First-principles data

Formula  Space group  Functional  Optical dielectric constant calculated with r2SCAN  experiment
NbVO5  P4/n  r2SCAN  5.03  -
BeO  Pa-3, #205  r2SCAN  3.24  BeO (P63mc): electronic permittivity 2.9 (square of refractive index)
yellow-phase RbPbI3  -  r2SCAN  4.88  RbPbI3 (Pnma): electronic permittivity 4.82 (film, refractive index from interference)
scheelite-type CaSeO4  -  r2SCAN  3.11  -